First-principles data

SrLaCu2Sn12 (I4/mmm)
functional: DFT (r2SCAN)
formation energy from the elements: -0.06 eV/atom

PuIn3 (Pm-3m)
functional: DFT (PBEsol)
formation energy from the elements: -0.38 eV/atom

ScNbMnFe (P-43m)
functional: TM
remark: doubtful: it includes the strain energy of another functional's geometry
E − E(F-43m ordering): -24.29 meV/atom

BaFeS2O8 (P-3m1), uniaxially strained by -1.5% along [0001]
functional: hybrid DFT (HSE06)
⟨ε_⊥⟩: 0.354 %

CsCl-type RhIn (Pm-3m), +1.5% uniaxial strain along [111], other dimensions held
functional: PBEsol+SOC
mean density of states in a window of roughly ±0.2 eV centred on E_F: 0.636 states/eV per atom
Fermi-surface average of v_F: 3.720 10⁵ m/s

ordered Cs0.5K0.5GeP (P3m1)
functional: LAK
onset energy of strong light absorption (abs. coeff. 10/μm): 2.159 eV
R(589 nm): 30.20 %
n(589 nm): 3.385
Im(ñ) at 589 nm: 0.413
n(193 nm): 1.411
Im(ñ) at 193 nm: 1.762

Zr2HfS2Se4 (P3m1)
functional: r²SCAN+rVV10
cell length a: 3.736 Å
lattice parameter c: 18.27 Å
density: 5.570 g/cm³
mean nearest-neighbour distance: 2.628 Å
minimum distance from Hf to its nearest neighbors: 2.550 Å
maximum first-shell Hf–neighbour separation r_max: 2.676 Å

Fe3Pt4Al (Pmmm)
functional: DFT (r2SCAN)
mean density of states in a window of roughly ±0.2 eV centred on E_F: 0.501 states/eV per atom
spin polarization near the Fermi level: -57.22 %
largest single-site spin moment (m_max): 3.316 μB
m_L (most magnetic element): 0.065 μB

Rb4BeAsP (R3m)
functional: DD-RSH-CAM
calculated E_gap: 2.10 eV

nitrogen (P63/mmc), -1% (0001) biaxial strain
functional: HSE06+D3
calculated min. direct gap: 9.301 eV
measured: N2 (Pa-3): optical gap 8.5 eV (film, 6 K, VUV absorption)

Ta4Cu (I4/m)
functional: PET-OMat-S (machine-learned potential)
single-crystal elastic constant C44: 64.68 GPa
Poisson's ratio from the Hill-averaged bulk and shear moduli: 0.386
longitudinal wave speed c_L in a polycrystal: 3.950 km s⁻¹
polycrystalline shear wave velocity: 1.702 km s⁻¹
Debye temperature from elastic wave velocities: 221.5 K

RbPrSe2 (R-3m), external pressure of 0.5 GPa
functional: CHGNet 0.3.0 (machine-learned potential)
volume per atom: 33.4 A^3/atom
measured: RbPrSe2 (R-3m) at ambient pressure: volume 32.34 Å³/atom (153 K, diffraction)

MoMnFeZn (F-43m), constrained to the MoMnFeAl lattice
functional: DFT (PBEsol)
mean nearest-neighbour distance: 2.508 Å
Zn-site bond length averaged over the 8 nearest neighbours: 2.508 Å

C17H10N5O8Se4 (P-1)
functional: r²SCAN+D3(BJ)
lowest zone-center optical phonon frequency (negative if imaginary): 22.39 1/cm

Al3B2As4Sb (Cm)
functional: BEEF-vdW
harmonic mean of the directional hole effective masses: 0.224 m_0

PtAg3 (Pm-3m)
functional: r²SCAN+rVV10
volume per atom: 16.4 A^3/atom

TaAg6Sb (P4/mmm)
functional: MACE-MPA-0 (machine-learned potential)
B_0: 82 GPa

C11H24Cl6Ga2Te2 (P-1)
functional: HSE06+D3
volume per atom: 13.3 A^3/atom

Lu2SnTe (I-42d), on the lattice of In2SnTe
functional: DFT (r2SCAN)
mean nearest-neighbour distance: 2.848 Å
Lu-site bond length averaged over the 4 nearest neighbours: 2.875 Å

Hf2TiSi2 (C2/m)
functional: DFT (PBEsol)
Debye temperature from elastic wave velocities: 384.4 K

ZrTa2C (Cmmm)
functional: SG4
volume per atom: 15.9 A^3/atom

Cr3Sn (Pm-3n)
functional: DFT (LDA)
mean density of states in a window of roughly ±0.2 eV centred on E_F: 0.935 states/eV per atom
polycrystalline shear modulus in the Voigt-Reuss-Hill approximation: 100.2 GPa
isotropic Young's modulus in the Voigt–Reuss–Hill (VRH) scheme: 263.0 GPa
single-crystal elastic constant C11: 383.6 GPa
single-crystal elastic constant C12: 157.4 GPa
single-crystal elastic constant C44: 92.48 GPa

CaLa2MnO6 (R-3)
functional: PBEsol+DMFT
calculated E_gap: 2.19 eV

ScTi2VO6 (R3)
functional: DFT (r2SCAN)
mean density of states in a window of roughly ±0.2 eV centred on E_F: 0.405 states/eV per atom
spin polarization near the Fermi level: 88.39 %
largest single-site spin moment (m_max): 2.336 μB